orthorhombic ScNi₄Ga in Cmmm was studied in DFT (r2SCAN), where its softest optical mode frequency at q = 0 (negative if unstable) equals 93.95 cm-1.
Experimentally, unstrained CaWO4 (I41/a) has a highest zone-centre phonon of 910 cm⁻¹ (spontaneous Raman). Within hybrid DFT (HSE06), CaWO4 in I41/a (+1.12% shear strain between [110] and [001]) (remark: without LO-TO splitting) is found to have an ω_max(Γ) of 949 cm-1.
Within rMGGAC, tetragonal AgBiOSe in P4/nmm is found to have a directional harmonic mean hole mass ⟨1/m_h*⟩⁻¹ of 0.490 m₀.
Within EAM (force field), tetragonal WAl in P4/mmm (at the lattice parameters of TiAl) is found to have a softest optical mode frequency at q = 0 (negative if unstable) of 156.4 cm-1.
Ba2Sr2AsSe2I in P2/m was studied in TASK, where its directional harmonic mean hole mass ⟨1/m_h*⟩⁻¹ equals 0.727 m₀.
Within SevenNet-l3i5 (machine-learned potential), monoclinic Sc₃Se₂Te₂ in C2/m is found to have a bulk modulus B_0 of 35 GPa.
monoclinic CaZrTi₂O₇ in C2 was studied in HSE06+BSE, where its E_b (lowest direct exciton) equals 1.109 eV, its lowest bright exciton energy equals 4.478 eV and its BSE refractive index at 589 nm equals 2.162.
SnC in P42/mnm was studied in DFT (PBEsol) (remark: without LO-TO splitting), where its ω_max(Γ) equals 685 cm-1.
tetragonal Rb₂SeCl₄Br₂ in I4/mmm was studied in DFT (PBEsol), where its volume per atom equals 29 Å³ per atom.
monoclinic AuCu₃O₂ in P2 was studied in LDA+U, where its directional harmonic mean hole mass ⟨1/m_h*⟩⁻¹ equals 0.395 m₀.
Within DFT (r2SCAN), tetragonal Sc₂HfZn in P4/mmm (remark: without LO-TO splitting) is found to have an ω_max(Γ) of 193 cm-1.
Within DFT (r2SCAN), tetragonal Li₃InAl₂Se₆ in I-4 is found to have a volume per atom of 24 Å³ per atom.